First-principles data

r²SCAN predicts that FeS in P63/mmc (remark: doubtful: a missing or small moment may come from starting with too little spin, or none) has an average volume per atom of 12.2 Å³ per atom. Measurements on FeS (P-62c) find a volume of 15.11 Å³/atom (diffraction).